Calculations on SSe3Zr2 [P-3m1, no. 164] with DFT (PBE) (remark: doubtful) yield a density of states within about 0.4 eV of the Fermi level of 0.259 states/eV per atom.
Calculations on AgAuBa2Bi2 [P-6m2, no. 187] (superlattice with a 1 + 1 repeat) with DFT (PBE) yield a volume of 34.1 Å³/atom.
With PET-OMat-S (machine-learned potential), we obtain for Co3GeSi [P-6m2, no. 187] (superlattice with a 1 + 1 repeat) a formation energy of -0.16 eV/atom.
With DFT (PBE), we obtain for CZr [P63mc, no. 186] a volume of 15.3 Å³/atom. In experiments on CZr (Fm-3m), the volume is 12.98 Å³/atom (298 K, diffraction).
With DFT (PBEsol), we obtain for a nanosheet of HfSSe (two monolayers in the same orientation, sulfur above selenium) an electron affinity of 5.27 eV.
Calculations on Cl2Pd [C2/c, no. 15] with DFT-LDA yield a volume of 20.8 Å³/atom. When Cl2Pd (Pnnm) is measured, the volume is 23.33 Å³/atom (diffraction).
Calculations on Au3Ir2 [Immm, no. 71] with DFT (PBEsol) yield a formation energy of 0.43 eV/atom.
With HSE06@PBE, we obtain for a nanosheet of GaS (parallel-stacked bilayer, S on top of S) an ionization energy of 6.57 eV.
Calculations on CNNbTa [P3m1, no. 156] (superlattice with a 4 + 4 repeat) with DFT (PBEsol) yield a density of states within about 0.4 eV of the Fermi level of 0.352 states/eV per atom.
With DFT (PBEsol), we obtain for Ni2RhRu [P3m1, no. 156] a density of states within about 0.4 eV of the Fermi level of 1.570 states/eV per atom, a spin polarisation near the Fermi level of -6.56 % and a largest spin moment on one atom of 0.169 μB.
Calculations on cubic Laves phase Fe2Hf with DFT (PBE) yield a formation energy of -0.35 eV/atom.
With r2SCAN meta-GGA, we obtain for CuLiO6Ta2 [R-3, no. 148] (superlattice with a 2 + 2 repeat) a mean electron effective mass of 0.64 m_e.
Calculations on Si2TiZr [Pmn21, no. 31] with r2SCAN meta-GGA (remark: doubtful: it includes the strain energy of another functional's geometry) yield a formation energy of -0.87 eV/atom.
Calculations on a nanosheet of Ge2S5Sb2 (two monolayers in the same orientation, sulfur above antimony) with PBE0@PBE yield an electron affinity of 4.50 eV.
With EAM (force field), we obtain for Co4Cu2NiPt [P2/m, no. 10] (superlattice with a 1 + 1 repeat) a bulk modulus of 170 GPa.
With PET-OMat-S (machine-learned potential), we obtain for NbP2Ta [Imm2, no. 44] a volume of 16.1 Å³/atom.